Calculated properties

Sn7ZnO8 (Pmm2, orthorhombic), -1.5% biaxial strain parallel to (001) | HSE06@PBE | calculated lowest direct bandgap: 1.802 eV
ScNbNi2 (Pm, monoclinic), +3% strain along the [001] axis, no transverse cell relaxation | MACE-MPA-0 (machine-learned potential) | energy relative to the unstrained structure: 7.258 meV/atom | uniaxial stress (tension positive): 4.898 GPa
TaVO5 (I4mm, tetragonal) | r²SCAN (remark: doubtful: it includes the strain energy of another functional's geometry) | E_f: -2.57 eV/atom
ordered GaTe0.5Se0.5 (P3m1, trigonal), +1.6% biaxial strain parallel to (0001) | PBE+D3(BJ) (remark: without LO-TO splitting) | highest optical phonon frequency at Γ: 287 cm^-1
Sr2Hf2O5Te (I422), at 2 GPa | r2SCANh | calculated lowest direct bandgap: 2.824 eV
pyrite-type palladium diantimonide | PET-MAD-S 1.6 (machine-learned potential) | min. optical phonon freq. at Γ (imag. as negative): 54.99 cm^-1
MoO3 (molybdenum trioxide) (Cmcm, orthorhombic) | rev-vdW-DF2 | volume: 12.7 Å3/atom; vs experiment: MoO3 (Pnma): volume = 12.69 Å³/atom (diffraction)
CdCrO2 (Cmmm, orthorhombic) | GGA-PBEsol (remark: doubtful: it includes the strain energy of another functional's geometry) | E_f: -1.11 eV/atom
Nb3Sn (niobium-tin) (Pm-3m, cubic) | GGA-PBEsol | a: 4.172 Å | mass per unit volume: 9.086 g/cm³ | average nearest-neighbour interatomic distance: 2.950 Å | shortest Sn nearest-neighbour distance: 2.950 Å | longest center-to-vertex distance in the Sn coordination polyhedron: 2.950 Å; vs experiment: Nb3Sn (Cr3Si type, Pm-3n): density = 8.95 g/cm³
hexagonal tungsten disilicide (P6_222, hexagonal), under biaxial strain of +2.4% in the (0001) plane, other dimensions fixed | GGA-PBE | average nearest-neighbour interatomic distance: 2.595 Å | shortest W nearest-neighbour distance: 2.608 Å | longest center-to-vertex distance in the W coordination polyhedron: 2.753 Å
ordered In0.25Ga0.75Te0.5Se0.5 (P3m1, trigonal) | PET-OMat-S+D3(BJ) (machine-learned potential) | single-crystal elastic constant C44: 11.01 GPa | polycrystalline Poisson's ratio ν (Hill average): 0.251
ordered Zr0.25Ti0.75N (R-3m, rhombohedral), -1.6% biaxial strain parallel to (0001) | GFN1-xTB (tight binding) | energy relative to the unstrained structure: 6.593 meV/atom | direction-averaged in-plane stress σ_ip (positive for tension): -8.115 GPa